DFT results

DFT (PBEsol) predicts that C40 VSi2 (space group P6222) has a volume of 12.5 Å³ per atom. Experiment gives it a volume of 12.82 Å³/atom (diffraction).
PET-OMAD-S (machine-learned potential) gives HfTi₃O₈ (space group Cmmm, No. 65) (uniaxial strain ε = +2% along [100]) a volume of 11.0 Å³ per atom.